Simulation summary

* GdFeH<sub>6</sub> [R-3m], element: H: a learned potential, harmonic, on a structure that the potential relaxed and DFT didn't lowest Γ-point optical phonon frequency from a machine-learned potential (negative if imaginary) 82 cm^-1, highest Γ-point phonon frequency without LO-TO splitting (machine-learning potential) 1949 cm^-1, lowest vibrational wavenumber among modes that double the unit cell (machine-learned force field, negative when imaginary) -201 cm^-1, most negative phonon frequency (MLIP, 0 if no imaginary modes) -201 cm^-1, MLIP maximum phonon frequency 1974 cm^-1
* Ti2B2C [P-6m2]: DFT-r2SCAN theoretical density 4.53 g/cc, energy of cohesion 6.64 eV per atom, density of states at the Fermi energy 0.421 per eV per atom
* barium telluride [Pm-3m]: r2SCAN+rVV10 E<sub>form</sub> -1.97 eV per atom; vs measured: BaTe (Fm-3m): formation enthalpy -64.4 kcal/mol (298 K)
* strontium selenite [P2<sub>1</sub>/m]: r2SCAN, of the electrons alone, at long wavelengths birefringence 0.124, index of refraction 1.815
* Ba<sub>4</sub>H<sub>4</sub>ICl<sub>3</sub> [P4mm]: DFT-r2SCAN high-frequency dielectric constant ε<sub>∞</sub> (r2SCAN) 3.58
* Y3SbTe3 [Pm-3m]: r2SCAN+rVV10 theoretical density 5.57 g/cc, energy of cohesion 4.85 eV per atom, density of states at the Fermi energy 0.054 per eV per atom
* ZrNBr [Pmmn]: DFT-r2SCAN theoretical density 4.57 g/cc, signed distance to the hull of all other phases (positive above) 21 meV atom⁻¹, energy of cohesion 5.82 eV per atom
* Y<sub>2</sub>CBi [P6<sub>3</sub>/mmc]: DFT-r2SCAN volume per atom 22.8 Å3/atom
* PbLuCuS<sub>3</sub> [Cmcm]: r2SCAN+rVV10 (remark: without LO-TO splitting) highest phonon wavenumber at q = 0 (without LO–TO splitting) 310 cm^-1
* Dion–Jacobson CsBa<sub>2</sub>Ta<sub>3</sub>O<sub>10</sub>: DFT-r2SCAN (remark: or more) maximum directional electron effective mass 50 m_0, effective hole mass m<sub>h</sub>* along the direction of largest mass 50 m_0
* SrSn [Cmcm]: r2SCAN+rVV10, from the Fermi surface mean intraband plasma frequency 2.58 eV
* Ti2Mo3S10 [Cm], wavelength: 633, thickness: 10: DFT-r2SCAN minimum plasma frequency over polarization directions 0.66 eV, plasma frequency anisotropy ω<sub>p</sub>,mid/ω<sub>p</sub>,max along the principal axes 0.74, optical reflectance for 633 nm light 31 %, plasmonic FOM (−Re ε/Im ε) at 633 nm 0.00, CIE L* 66, CIELAB red–green component -5
* SbO(OH) [P2<sub>1</sub>]: r2SCAN+D4 net magnetization 0.00 Bohr magnetons per atom
* β-zirconium diiodide: DFT-HSE06 theoretical electronic band gap 0.67 eV; vs measured: band gap 0.1 eV (β (WTe2 type), approximate, electrical)
* BaNiP [P63/mmc]: r2SCAN+rVV10 width of the spectral range with hyperbolic behavior 0.30 eV, chroma C* 21, CIE L* 71, CIELAB red–green component 10, CIE 1976 colour parameter b* 18, minimum plasma frequency over polarization directions 1.44 eV
* LiLaS<sub>2</sub> [P3m1]: r2SCAN+rVV10 (remark: without LO-TO splitting) highest phonon wavenumber at q = 0 (without LO–TO splitting) 402 cm^-1
* potassium diiodoaurate [C2/m]: r2SCAN+rVV10 theoretical density 5.02 g/cc, signed distance to the hull of all other phases (positive above) 110 meV atom⁻¹, energy of cohesion 2.68 eV per atom
* LiSc<sub>2</sub>O<sub>3</sub> [C2/m]: DFT-r2SCAN theoretical density 3.89 g/cc, signed distance to the hull of all other phases (positive above) 56 meV atom⁻¹, energy of cohesion 6.21 eV per atom, density of states at the Fermi energy 0.33 per eV per atom
* B2 iron monosilicide: r2SCAN, harmonic r2SCAN wavenumber of the lowest Γ-point optical phonon (negative when imaginary) 335 cm^-1, highest optical phonon frequency at the Gamma point calculated with r2SCAN without LO/TO splitting 335 cm^-1, minimum r2SCAN phonon frequency at cell-doubling zone-boundary points (negative if imaginary) 197 cm^-1, frequency of the most unstable phonon mode from r2SCAN (negative, or 0 if all modes are stable) 0 cm^-1, phonon cutoff frequency from r2SCAN 514 cm^-1, mean phonon wavenumber at the r²SCAN level 313 cm^-1; vs measured: FeSi (cubic B20, P213): highest zone-centre phonon 454 cm⁻¹ (single crystal, 4 K, far-infrared reflectivity)
* Lu<sub>2</sub>PI<sub>2</sub> [P-3m1]: DFT-r2SCAN phonon-limited resistivity along the most conductive direction at 300 K 23.01 μΩ cm, ρ<sub>max</sub>/ρ<sub>min</sub> over crystal directions 47.38, electrical resistivity due to phonon scattering at 77 K, calculated with Ziman's formula and the r2SCAN functional 6.38 μΩ cm, phonon-limited temperature coefficient of resistivity α (r2SCAN, 300 K) 0.36 % per K, Drude relaxation time at 300 K (r2SCAN) 13.8 fs, r2SCAN plasma frequency 3.22 eV
* Tl4SrV2O8 [C2]: r2SCAN+rVV10 theoretical density 7.17 g/cc, signed distance to the hull of all other phases (positive above) 3 meV atom⁻¹, energy of cohesion 5.06 eV per atom
* Cs<sub>2</sub>Pb<sub>3</sub> [R-3]: r2SCAN+rVV10 E<sub>form</sub> -0.28 eV per atom
* Re<sub>3</sub>Se<sub>4</sub>Cl [P-1]: DFT-HSE06 theoretical electronic band gap 1.71 eV; vs measured: optical gap 1.48 eV (indirect, exfoliated multilayer flakes)
* Lu(NO<sub>2</sub>)Cl<sub>2</sub> [P-1]: rev-vdW-DF2 theoretical density 4.02 g/cc, signed distance to the hull of all other phases (positive above) 111 meV atom⁻¹